{"formula": "Ge2Si", "sg": "I-4m2", "case": "+1% biaxial strain in the (110) plane", "xc": "GGA-PBEsol", "lowest Γ-point phonon frequency excluding acoustic modes (imaginary reported as negative) [cm⁻¹]": 79.06}
{"formula": "trigonal TaWS₂Se₂", "sg": "No. 156", "xc": "PBE+D3(BJ)", "cell volume per atom [A^3/atom]": 19.3}
{"formula": "hexagonal YNiAl", "sg": "No. 189", "xc": "r2SCAN+rVV10", "remark": "doubtful: it includes the strain energy of another functional's geometry", "E_f [eV atom⁻¹]": -0.61}
{"formula": "monoclinic InGaAl₂O₆", "sg": "No. 8", "xc": "r²SCAN", "E_f [eV atom⁻¹]": -2.58}
{"formula": "rock-salt NaCl", "sg": "Fm-3m", "xc": "PBEsol+D3", "calculated band-gap energy [eV]": 5.16, "measured": "band gap 8.9 eV"}
{"formula": "tetragonal CsTlSn₂Cl₆", "sg": "No. 123", "xc": "GGA-PBEsol", "electron effective mass [m₀]": 0.14}
{"formula": "orthorhombic Ho₃Fe₄Ge₄", "sg": "No. 71", "xc": "GGA-PBE", "E_f [eV atom⁻¹]": -0.50}
{"formula": "rhombohedral TiSiC₂", "sg": "No. 160", "xc": "GGA-PBEsol", "E_f [eV atom⁻¹]": -0.09}
{"formula": "cubic VZr", "sg": "No. 221", "case": "under uniaxial strain of -1.2% in the [001] direction", "xc": "GGA-PBEsol", "maximum atom-resolved spin moment [μ_B]": 1.637, "strain energy Es [meV atom⁻¹]": 0.683, "uniaxial stress (+ tensile, − compressive) [GPa]": -0.975}
{"formula": "hexagonal SrGdSi₄N₇", "sg": "No. 186", "xc": "PBE+U", "E_f [eV atom⁻¹]": -1.42}
{"formula": "zinc-blende gallium nitride", "case": "+2.4% biaxial strain in (110), no Poisson relaxation", "xc": "GFN1-xTB (tight binding)", "strain energy Es [meV atom⁻¹]": 10.32, "mean in-plane stress (negative in compression) [GPa]": 4.993}
{"formula": "hexagonal tantalum phosphide", "sg": "No. 189", "xc": "PET-OMat-S (machine-learned potential)", "E_f [eV atom⁻¹]": -0.30}
{"formula": "rhombohedral manganese(II) sulfide", "sg": "No. 166", "xc": "GGA-PBEsol", "cell parameter a [Å]": 3.572, "c-axis length [Å]": 8.651, "calculated density [g cm⁻³]": 4.533, "avg. NN distance rNN [Å]": 2.517, "measured": "MnS (Fm-3m): density 4 g/cm³"}
{"formula": "ζ′-Au₅Sn", "xc": "GGA-PBE", "E_f [eV atom⁻¹]": -0.01, "measured": "formation enthalpy -34.8 kJ/mol, or -0.0601 eV/atom (ζ′, hcp)"}
{"formula": "TiPdGe", "sg": "P-62m", "case": "-1.5% biaxial strain in the (0001) plane", "xc": "SevenNet-0 (machine-learned potential)", "cell volume per atom [A^3/atom]": 15.8, "measured": "unstrained TiPdGe (P-62m): volume 15.52 Å³/atom (293 K, diffraction)"}
{"formula": "monoclinic Zr₆GaAl₅", "sg": "No. 12", "xc": "r²SCAN", "remark": "doubtful: it includes the strain energy of another functional's geometry", "E_f [eV atom⁻¹]": -0.50}
{"formula": "hexagonal ScZnSi", "sg": "No. 187", "xc": "GGA-PBE", "incompressibility [GPa]": 90}
{"formula": "rhombohedral LiScS₂", "sg": "No. 160", "xc": "GGA-PBE", "remark": "doubtful", "direction-averaged hole mass mh (harmonic mean) [m₀]": 1.572}
{"formula": "GeSi2N4", "sg": "P21/m", "case": "+1.6% uniaxial strain along [001]", "xc": "GFN1-xTB (tight binding)", "cell volume per atom [A^3/atom]": 11.9}
{"formula": "L12 MnNi₃", "case": "-0.5% biaxial strain parallel to (111)", "xc": "GGA-PBE", "magnetic moment per atom [Bohr magnetons per atom]": 1.14, "measured": "unstrained MnNi3 (Cu3Au type (L1_2), Pm-3m): saturation moment per atom 1.02 μB"}
{"formula": "tetragonal RbCuGaN₂", "sg": "No. 115", "xc": "LDA", "density of electronic states g(E) within roughly 0.2 eV on either side of the Fermi level [states/eV per atom]": 0.266, "spin polarisation in the vicinity of the Fermi level [%]": -7.77, "maximum atom-resolved spin moment [μ_B]": 0.365}
{"formula": "orthorhombic WMo₃S₆Te₂", "sg": "No. 44", "case": "-1.5% biaxial strain parallel to (010)", "xc": "rev-vdW-DF2", "strain energy Es [meV atom⁻¹]": 7.002, "mean in-plane stress (negative in compression) [GPa]": -3.642}
{"formula": "AgAlTe2", "sg": "P-3m1", "case": "-1.5% biaxial strain in the (0001) plane", "xc": "GGA-PBE", "density of electronic states g(E) within roughly 0.2 eV on either side of the Fermi level [states/eV per atom]": 0.180, "average band velocity magnitude at EF [10⁵ m/s]": 5.193, "strain energy Es [meV atom⁻¹]": 3.046, "mean in-plane stress (negative in compression) [GPa]": -1.269}
{"formula": "hexagonal ordered In₀.₅Ga₀.₅S", "sg": "No. 186", "case": "+1.5% biaxial strain parallel to (0001)", "xc": "r2SCAN+D3(BJ)", "electron effective mass [m₀]": 0.19}